First-principles data

crystal; symmetry; system; experimental value; method; remark; result
NaBiZrTiO6; Cm, No. 8; -; -; GGA-PBE; -; volume 16.6 Å³ per atom
B2AlSb3; Imm2, No. 44; -; -; r²SCAN; -; volume 21.6 Å³ per atom
CoNiCu2; P3m1; -; -; PET-OMat-S (machine-learned potential); without LO-TO splitting; highest zone-center phonon 293 cm⁻¹
B6N5P; Cm, No. 8; +2% isotropic strain within the (010) plane; -; AM05; -; theoretical band gap 1.09 eV
BaPbZr2O6; Pmm2, No. 25; -; -; PW91; -; electron effective mass 0.66 electron masses
Ba2ZrTiO6; Fm-3m, No. 225; -; -; SevenNet-l3i5 (machine-learned potential); -; lowest optical phonon at the zone centre (negative if imaginary) 90.31 cm⁻¹
β-Si3N4; -; at a pressure of 1.5 GPa; Si3N4 (Fd-3m) at ambient pressure: band gap = 4.85 eV (powder, soft X-ray emission and absorption); HSE06@PBE; -; theoretical smallest direct gap 5.978 eV
MoCuAl10; R-3, No. 148; -; -; PET-OMat-S (machine-learned potential); without LO-TO splitting; highest zone-center phonon 379 cm⁻¹
SnHf2SiO8; Pmmn, No. 59; -; -; GGA-PBEsol; -; "hole mass (harmonic mean over directions) 1.995 m_e; energy relative to the Immm order 7.699 meV/atom"
RhPt; P4/mmm, No. 123; -0.8% isotropic strain within the (110) plane; -; CHGNet 0.3.0 (machine-learned potential); -; "energy relative to the unstrained cell 0.889 meV/atom; mean in-plane stress, positive in tension -1.166 GPa"
TiTaCo6; P4/mmm, No. 123; uniaxial strain ∥ [100]: +3.6%; -; GGA-PBEsol; -; theoretical band gap 0.00 eV
ScCuFe2S4; P4/mmm, No. 123; lattice parameters set to ScCuMn2S4 values; -; GGA-PBE; -; "density of states within about 0.2 eV of the Fermi level 0.609 states/eV per atom; spin polarisation near the Fermi level 9.66 %; largest spin moment on one atom 2.021 μB"
rock-salt GeS; Fm-3m; -; -; LDA; doubtful: it includes the strain energy of another functional's geometry; energy relative to the Pnma structure 17.67 meV/atom
ordered Zr0.5Ti0.5N; P-6m2, No. 187; +1.5% biaxial strain in (0001), no Poisson relaxation; -; GGA-PBEsol; -; "density of states within about 0.2 eV of the Fermi level 0.268 states/eV per atom; energy relative to the unstrained cell 9.215 meV/atom; mean in-plane stress, positive in tension 9.490 GPa"
ordered Hf0.8Zr0.2N; R-3m, No. 166; at a pressure of 6 GPa; -; GGA-PBEsol; -; "lattice constant a 3.163 Å; lattice constant c 38.76 Å; density 12.99 g/cm³; mean distance to the nearest neighbour 2.226 Å"
KFe2S6; Fd-3m, No. 227; lattice parameters set to KOs2S6 values; -; GGA-PBE; -; "density of states within about 0.4 eV of the Fermi level 0.866 states/eV per atom; spin polarisation near the Fermi level -30.65 %; largest spin moment on one atom 2.057 μB"